## Co$_7$Sn (No. 225), on the lattice of Rh7Sn
vdW-DF-cx results
total magnetic moment per atom: 1.37 μB/atom

## BaTaO$_2$ (No. 12)
HSE06 results
DOS within ~0.2 eV of E$_F$: 0.541 states/eV per atom
Fermi velocity averaged over the Fermi surface: 4.654 10⁵ m/s

## Ta$_3$NbRu$_3$Co (No. 38), +4.5% shear strain between [100] and [001]
r²SCAN results
remark: doubtful: the average over energy may be far from the value at the Fermi level itself, and can even change the other way
DOS within ~0.2 eV of E$_F$: 0.797 states/eV per atom

## MgVF$_6$ (No. 12), +1% biaxial strain in the (100) plane
PBEsol results
total magnetic moment per atom: 0.12 μB/atom

## Y$_3$Co$_2$Sn$_4$ (No. 174)
r²SCAN results
DOS within ~0.2 eV of E$_F$: 0.292 states/eV per atom

## ordered Zr$_{0.5}$Ti$_{0.5}$PtSi (No. 160)
SevenNet-0+D3(BJ) (machine-learned potential) results
Hill shear modulus: 21.25 GPa
E$_{Hill}$: 61.20 GPa
elastic constant C$_{11}$: 197.1 GPa
elastic constant C$_{12}$: 154.4 GPa
elastic constant C$_{13}$: 155.4 GPa
elastic constant C$_{33}$: 198.3 GPa

## Sc3FeO6 (Cmc21), no spin
r²SCAN results
volume per atom: 11.0 Å³/atom

## ZrPt$_2$In (No. 131)
PET-OMAD-S (machine-learned potential) results
Hill shear modulus: 30.36 GPa
E$_{Hill}$: 84.98 GPa
maximum zone-centre vibrational frequency of the computational cell: 236.0 cm⁻¹
ΔE relative to the Fm$\bar{3}$m configuration: 89.60 meV/atom
Hill-averaged Poisson ratio: 0.400
v$_L$ (polycrystal): 3.637 km/s

## YAl$_2$GaN$_4$ (No. 65), on the lattice of ScAl2GaN4
HSE06 results
average nearest-neighbor distance: 2.061 Å
⟨d$_{NN}$⟩ (Y site, 6-fold coordination): 2.196 Å

## N-diniobium pentoxide, +1.5% biaxial strain in the (100) plane
r²SCAN results
volume per atom: 14.4 Å³/atom
lab value: unstrained Nb2O5 (C2/c): volume 11.91 Å³/atom (diffraction)

## ordered Mg$_{0.5}$Hg$_{0.5}$PbAs$_2$ (No. 82), +0.5% biaxial strain in the (001) plane
MACE-MPA-0+D3(BJ) (machine-learned potential) results
volume per atom: 29.3 Å³/atom

## Ni$_8$Li$_3$ZnGe$_4$ (No. 139)
r²SCAN results
lowest ω$_{opt}$(Γ) (< 0 if imaginary): 22.25 cm⁻¹

## elemental nitrogen (No. 20), at 2 GPa
HSE06+BSE results
median photon energy of the optical transitions: 12.71 eV

## Tl$_2$YBiS$_4$ (No. 10), on the lattice of K2YBiS4
r²SCAN results
calculated minimum vertical band gap: 1.550 eV

## Pb$_4$MnSe$_2$Te$_3$ (No. 107), +1.2% biaxial strain in the (001) plane
PBEsol results
remark: not the ground state
total magnetic moment per atom: 0.50 μB/atom

## Ni$_5$TlP (No. 123)
r²SCAN results
K$_0$: 183 GPa

## Hf$_4$Ni$_7$Ge$_6$ (No. 229), at 2.5 GPa
PBEsol results
volume per atom: 13.8 Å³/atom

## Ca$_3$Ag$_3$As$_2$Sb (No. 189)
r²SCAN results
unit-cell edge length a: 7.316 Å
c lattice constant: 4.366 Å
density ρ: 5.869 g/cm³
average nearest-neighbor distance: 2.881 Å

## TiTaNb (No. 156)
LDA results
remark: doubtful: it includes the strain energy of another functional's geometry
ΔH$_f$: 0.02 eV/atom

## Ba$_4$Ge$_3$O$_{10}$ (No. 139), on the lattice of Ba4Sn3O10
HSE06 results
calculated minimum vertical band gap: 1.466 eV

## Rb$_2$KHg$_3$Sb$_2$ (No. 166)
r²SCAN results
density ρ: 6.218 g/cm³
average nearest-neighbor distance: 3.341 Å
unit-cell edge length a: 6.314 Å
c lattice constant: 24.49 Å
⟨d$_{NN}$⟩ (Hg site, 2-fold coordination): 3.124 Å

## face-centered cubic gold, -0.75% biaxial strain in the (111) plane
r²SCAN results
optical extinction coefficient at a wavelength of 193 nm: 1.291

## SnCd$_3$S$_4$ (No. 6)
TM results
ΔH$_f$: -0.50 eV/atom

## Bi2Ge2O7 (Fd-3m)
HSE06 results
calculated band-gap energy: 3.84 eV

## BaSrZrMnO$_6$ (No. 216), spins 120° spiral
HSE06 results
maximum site-projected spin moment: 2.583 μ_B
energy relative to the ferromagnetically initialized state: -11.41 meV per Mn atom

## krypton (No. 225), at 4.5 GPa
r2SCAN+D3(BJ) results
effective mass of electrons: 0.37 m_e
lab value: Kr (solid, Fm-3m) at ambient pressure: electron mass 0.5 m_e (from Wannier series of methyl iodide impurity, impurity absorption spectra)

## Au$_3$Cu (No. 59), +1.6% biaxial strain in the (001) plane
HSE06 results
calculated band-gap energy: 0.00 eV
lab value: unstrained Au3Cu (ordered L1_2, Pm-3m): band gap 0 eV (metallic, no gap)

## MgFeO$_2$ (No. 123)
rev-vdW-DF2 results
total magnetic moment per atom: 0.99 μB/atom

## CeGd$_2$In$_3$ (No. 123)
PBEsol+U+SOC results
total magnetic moment per atom: 2.62 μB/atom

## Cu2ZnSiS2Te2 (C2)
PBEsol+D3(BJ) results
remark: doubtful: it includes the strain energy of another functional's geometry
ΔH$_f$: -0.23 eV/atom

## TaV$_3$Ni$_4$ (No. 25)
PBEsol results
ΔH$_f$: -0.18 eV/atom

## Pb3GeSe4 (I4/mmm)
MACE-MPA-0 (machine-learned potential) results
lowest ω$_{opt}$(Γ) (< 0 if imaginary): -126.5 cm⁻¹